First-principles data

LiZnCdGaSe$_4$ in I$\bar{4}$ by HSE06 → lattice constant a 5.910 angstrom, unit-cell parameter c 11.30 angstrom, ρ 4.798 g/cm^3, average nearest-neighbor distance ⟨d$_{NN}$⟩ 2.472 angstrom, distance from lithium to the closest atom in its first coordination shell 2.556 angstrom, distance from Li to its farthest first-shell neighbor 2.556 angstrom
Sc$_3$InAlN$_5$ in R3m, under 4 GPa by PBEsol → average electron effective mass 0.45 mₑ
Mn$_3$Si in Pm$\bar{3}$n by HISS (remark: doubtful) → lowest zone-center optical phonon frequency (negative if imaginary) 72.76 cm-1
A15 Nb$_3$Au by optB88-vdW → density of states within about 0.2 eV of the Fermi energy 1.483 states/eV per atom, G$_{Hill}$ 62.73 GPa, E$_{VRH}$ 169.7 GPa, C$_{11}$ 354.2 GPa, C$_{12}$ 110.0 GPa, C$_{44}$ 38.80 GPa
AgSbF$_4$ in P4/mmm by PBEsol → volume 14 A^3/atom
W5Te8 in C2/m by r2SCAN → formation energy from the elements 0.1 eV per atom
LiGe2P3 in Cc by r2SCAN → hole eff. mass (directional harmonic avg.) 0.286 mₑ
TaVSi2 in R-3m by r2SCAN → formation energy from the elements 0.0 eV per atom
Ti$_2$Pt$_6$B in Fm$\bar{3}$m by r2SCAN → net spin moment 0.3 Bohr magnetons per atom
Te2Se in R3m by rev-vdW-DF2 → calculated lowest direct band-gap energy E$_{dir}$ 0.599 eV
Cr$_4$Cu$_2$CN in Pmm2, -1.5% uniaxial strain parallel to [001] by r2SCAN (remark: doubtful) → net spin moment 0.1 Bohr magnetons per atom
CrCo$_2$PdN in P4/mmm, +2.4% uniaxial strain parallel to [001] by PBEsol+DMFT → calculated electronic band gap 0.0 eV
Mn$_2$CoS$_2$O$_4$ in Cm, +1.6% [010] uniaxial strain, lateral dimensions fixed by r²SCAN+rVV10 → net spin moment 0.7 Bohr magnetons per atom
Pt$_7$Sn in Fm$\bar{3}$m by r2SCAN → Hill-averaged Poisson ratio 0.403, v$_L$ (polycrystal) 4.018 km/s, speed of sound (shear waves, polycrystal) 1.622 km/s, Θ$_D$ (elastic) 217.7 K
Na$_2$MnSiSe$_4$ in P$\bar{4}$ by PBEsol+DMFT → largest screened d-shell local moment in the paramagnetic phase 4.755 μB, max. d-shell μ$_{inst}$ 4.781 μB
CuC2N3 in Cmcm, +2% uniaxial strain along [001] by DSH → calculated electronic band gap 5.1 eV
ordered Mg$_{0.5}$Zn$_{0.5}$Pd in Fm$\bar{3}$m by PBEsol → volume 14 A^3/atom
Ta5VCo10 in Immm, +3% biaxial strain in the (001) plane by HSE06 → density of states within about 0.4 eV of the Fermi energy 0.370 states/eV per atom, spin polarisation near the Fermi level 22.94 %, max. atomic spin moment m$_s$ 1.549 μB
BaRhIrSi2 in I-4m2 by r2SCAN → ρ 7.885 g/cm^3, average nearest-neighbor distance ⟨d$_{NN}$⟩ 2.585 angstrom, lattice constant a 4.117 angstrom, average distance from the Rh site to its 4 nearest neighbors 2.367 angstrom
HBr in P6$_3$/mmc by r²SCAN+D3(BJ) → volume 17 A^3/atom [observed: HBr (Cmc21): volume = 23.36 Å³/atom (diffraction)]
BaCoO$_2$ in Cmme, (010) plane strained biaxially by +1.5% by PBEsol → lattice constant a 5.512 angstrom, b-axis length 5.392 angstrom, unit-cell parameter c 7.773 angstrom, ρ 6.562 g/cm^3, average nearest-neighbor distance ⟨d$_{NN}$⟩ 2.170 angstrom, distance from barium to the closest atom in its first coordination shell 2.687 angstrom
NaFeBi2O6 in R3 by v2-sregTM → net spin moment 0.5 Bohr magnetons per atom
Pt$_4$FeZn$_3$ in I4/mmm by SevenNet-l3i5 (machine-learned potential) → B$_0$ 185 GPa
ThBi in Pm$\bar{3}$m by LDA → density of states within about 0.2 eV of the Fermi energy 1.067 states/eV per atom, average band velocity magnitude at E$_F$ 3.777 10⁵ m/s
ZrTi$_2$Pd$_5$ in I4/mmm by r²SCAN+D3(BJ) → density of states within about 0.4 eV of the Fermi energy 0.642 states/eV per atom, relative energy E$_{rel}$ (reference: Imm2 ordering) 12.56 meV atom⁻¹
HfMnIrSn in F-43m by PBE0 → calculated lowest direct band-gap energy E$_{dir}$ 2.504 eV
Fe$_2$Pd$_2$Ni$_3$ in C2/m by PBEsol+DMFT → largest screened d-shell local moment in the paramagnetic phase 2.591 μB, max. d-shell μ$_{inst}$ 2.797 μB
TaVNi$_8$ in Pmmm by SG4 → volume 11 A^3/atom
SrNiSe3 in P63mc by PET-MAD-S 1.6 (machine-learned potential) (remark: without LO-TO splitting) → highest Γ-point phonon frequency 283 cm-1
IrCo5Ni in Cmmm, +2% biaxial strain in the (100) plane by r2SCAN → density of states within about 0.4 eV of the Fermi energy 0.921 states/eV per atom, spin polarisation near the Fermi level -51.40 %, max. atomic spin moment m$_s$ 2.026 μB
Hf2MoTiO8 in No. 21 by PET-OMat-S (machine-learned potential) → G$_{Hill}$ 46.08 GPa, E$_{VRH}$ 127.2 GPa, Hill-averaged Poisson ratio 0.380, v$_L$ (polycrystal) 6.050 km/s, speed of sound (shear waves, polycrystal) 2.660 km/s, Θ$_D$ (elastic) 376.8 K
AlPSnS in P3m1 by LDA → lowest zone-center optical phonon frequency (negative if imaginary) 70.77 cm-1